{"compound": "In0.625Al0.3125Ga0.0625As–GaAsSb (Sb fraction 0.9375) heterointerface on InP(001)", "method": "HSE06+SOC", "electron barrier from the first layer into the second layer [eV]": 0.600, "hole barrier from the first layer into the second layer [eV]": -0.942, "computed bandgap of the first layer [eV]": 1.03, "computed bandgap of the second layer [eV]": 0.688}
{"compound": "AlAs(100)/GaAs(100) interface, lattice match 2", "method": "r2SCAN+rVV10", "minimum interfacial distance [Å]": 2.44}
{"compound": "MgO2H2(0001)/hexagonal MoS2(0001) interface", "method": "r2SCAN+rVV10", "W_sep [J m-2]": 0.310, "minimum interfacial distance [Å]": 2.79, "interfacial dipole [eV]": -0.423}
{"compound": "Ti2Ta5V2Ge3C6", "space_group": "P-6m2", "method": "DFT-r2SCAN", "bulk modulus [GPa]": 222}
{"compound": "Ir(100)/TiAl3(001) interface", "method": "r2SCAN+rVV10", "W_sep [J m-2]": 6.95, "minimum interfacial distance [Å]": 2.62, "contact potential across the interface [eV]": 1.36}
{"compound": "SrMg2As2(10-11)/cubic GaN(110) heterojunction", "method": "r2SCAN+rVV10 with HSE06 band edges", "hole barrier from the film into the substrate [eV]": 1.38, "electron barrier from the substrate into the film [eV]": 0.232}
{"compound": "P-3m1 TiSe2(0001) on Fm-3m CaTe(100)", "method": "r2SCAN+rVV10", "minimum interfacial distance [Å]": 3.33, "interfacial dipole [eV]": 0.838}
{"compound": "BaGa/amorphous HfSiO4 gate stack", "method": "DFT-r2SCAN", "remark": "a learned potential made the glass", "Φ_m of the separated electrode [eV]": 2.25, "unrelaxed interfacial separation energy per unit area [J m-2]": 2.21}
{"compound": "ordered NaMg1.2Zn0.8AlS4", "space_group": "I-4", "method": "DFT-r2SCAN", "bulk modulus [GPa]": 56}
{"compound": "NbSi2 contact on InGaAs2(110)", "method": "DFT-r2SCAN", "interface energy per unit area [J m-2]": 1.50}
{"compound": "Pd contact on AlP(001)", "method": "DFT-r2SCAN", "interface energy per unit area [J m-2]": -1.43}
{"compound": "Fm-3m LiCl(100) on R-3m CsICl2(12-32)", "method": "r2SCAN+rVV10 with HSE06 band edges", "hole barrier from the film into the substrate [eV]": -1.23, "electron barrier from the substrate into the film [eV]": 3.46}
{"compound": "KMgF3(100)/SrMnO3(100) heterojunction", "method": "r2SCAN+rVV10 with HSE06 band edges", "hole barrier from the film into the substrate [eV]": -3.13, "electron barrier from the substrate into the film [eV]": 4.72}
{"compound": "KCl(100)/GeAsSe(001) heterojunction", "method": "r2SCAN+rVV10 with HSE06 band edges", "hole barrier from the film into the substrate [eV]": -1.44, "electron barrier from the substrate into the film [eV]": 2.88}
{"compound": "CuZn2GaO4", "space_group": "Pmn21", "method": "DFT-PBEsol", "bulk modulus [GPa]": 125}
{"compound": "cubic ZrAl3", "method": "DFT-r2SCAN", "formation energy from the elements [eV/atom]": -0.50, "lab value": "ZrAl3 (D023 tetragonal (tI16), I4/mmm): formation enthalpy = -206.4 kJ/mol (298 K, solution calorimetry in liquid Al)"}
{"compound": "ZrNi2Be3", "space_group": "Cmmm", "system": "(131) slab, no spin", "method": "DFT-r2SCAN", "surface energy σ [J m-2]": 2.36}
{"compound": "Fm-3m ScS(100) on Fm-3m MgS(100), fit 2", "method": "r2SCAN+rVV10", "minimum interfacial distance [Å]": 3.11, "interfacial dipole [eV]": -0.0358}
{"compound": "Mg2Ir2B", "space_group": "Immm", "method": "DFT-r2SCAN", "crystal density [g/cc]": 10.20, "energy relative to the most stable decomposition products [meV atom⁻¹]": -81, "E_coh [eV/atom]": 5.34, "D(E_F) [per eV per atom]": 0.22}
{"compound": "MoSeS/PtS2 bilayer", "method": "HSE06 with r2SCAN's spin-orbit shift", "computed bandgap of the bottom layer [eV]": 2.62, "computed bandgap of the top layer [eV]": 1.94}
{"compound": "Sc5Fe2Bi", "space_group": "P4/mmm", "method": "DFT-r2SCAN", "remark": "the magnetic order is undecided", "net magnetization [μ_B/atom]": 0.21}
{"compound": "wurtzite AlN", "space_group": "P63mc", "system": "partner: Ag(111)", "method": "r2SCAN+rVV10", "W_ad on Ag(111) (r²SCAN+rVV10) [J m-2]": 1.27}
{"compound": "In0.5Ga0.5As0.0625Sb0.9375–InAlSb (In fraction 0.0625) heterointerface on In0.125Al0.875Sb(001)", "method": "HSE06+SOC", "electron barrier from the first layer into the second layer [eV]": 0.777, "hole barrier from the first layer into the second layer [eV]": 0.458, "computed bandgap of the first layer [eV]": 0.239, "computed bandgap of the second layer [eV]": 1.47}
{"compound": "Ge(111)/trigonal Pr2O3(0001) interface", "method": "r2SCAN+rVV10", "W_sep [J m-2]": 0.636, "minimum interfacial distance [Å]": 3.26, "interfacial dipole [eV]": 0.232}